Simulation summary

brookite TiO2 (Pbca), (010) surface, 9.3 Å film; DFT (r2SCAN); electron affinity: 5.29 eV [experiment: TiO2 (phase not stated): electron affinity 4.2 eV (approximate, solar cell photoanode)]
HfZrS4 (I-4m2), (100) face, slab thickness = 10.1 Å; DFT-PBEsol; electron affinity: 5.21 eV
AuAlSe2 (Pmn21), sheet, 4 layers; PBE+D3; electron affinity: 4.34 eV
Bi2Te2Se (R-3m), 2D form, layer number N = 1; DFT-PBE; electron affinity: 4.44 eV
corundum-type In2S3, (0001) face, slab thickness = 5.9 Å; DFT (LDA); electron affinity: 4.92 eV
AgNO2 (Imm2), 2D form, layer number N = 1; LAK; electron affinity: 5.01 eV
MgScGaO4 (R3m), (11-20) face, slab thickness = 6.6 Å; DFT-PBE; electron affinity: 2.71 eV
In2Hf2O7 (C2/m), (010) face, slab thickness = 9.0 Å; DFT-PBE; electron affinity: 4.29 eV
BN (Fmm2), 2D form, 3-layer; DFT (r2SCAN); electron affinity: 1.55 eV [experiment: BN (cubic, F-43m): electron affinity -0.3 eV]
Al2CS (R3m), (11-20) surface, 6.9 Å film; rVV10; electron affinity: 3.82 eV
BiSc3Se2Te2S2, 2D form; PBEsol0 (remark: doubtful); electron affinity: 4.64 eV
Sn3PbS2Se2, 2D form; hybrid DFT (HSE06) (remark: doubtful: the step to a band edge, which was taken from another method's bands, may not hold here); electron affinity: 3.05 eV
PtPdSe2S2 (Pc), 2D form, 2-layer; HSE06@PBE; electron affinity: 4.38 eV
TaVO5 (P21/m), (010) surface, 5.6 Å film; DFT (LDA); electron affinity: 5.21 eV
MgGeO3 (C2/m), (100) surface, 6.2 Å film; DFT-PBE; electron affinity: 4.32 eV
SrCaOsH6 (F-43m), (110) face, slab thickness = 7.8 Å; DFT-PBEsol; electron affinity: 2.20 eV
CaCdGeP2 (P6_3mc), (11-20) face, slab thickness = 7.9 Å; DFT-PBEsol; electron affinity: 4.58 eV
Ge2SiN4 (P2_1/m), (010) face, slab thickness = 4.5 Å; DFT-PBEsol; electron affinity: 5.53 eV
TaNbO5 (Pmn2_1), (100) face, slab thickness = 3.8 Å; DFT-PBEsol; electron affinity: 3.84 eV
HfO2 (Pca21), (100) surface, 5.3 Å film; DFT (r2SCAN); electron affinity: 3.07 eV [experiment: HfO2 (phase not stated): electron affinity 2.7 eV]
Ga2TeSe (P3m1), 2D form, 3-layer; DFT (LDA) (remark: doubtful); electron affinity: 4.82 eV
Ta2O5 (Cmmm), (010) face, slab thickness = 13.0 Å; vdW-DF-cx; electron affinity: 4.65 eV [experiment: Ta2O5 (phase not stated): electron affinity 3.3 eV]
rhombohedral Bi2Te3 (R-3m), 2D form, 2-layer; DFT-PBEsol; electron affinity: 4.57 eV [experiment: Bi2Te3 (R-3m): electron affinity 5.2 eV]
NaCl-type SrTe, (110) face, slab thickness = 9.5 Å; HSE06+D3(BJ); electron affinity: 2.25 eV [experiment: SrTe (Fm-3m): electron affinity 2.4 eV (temperature dependence of conductivity and thermionic emission)]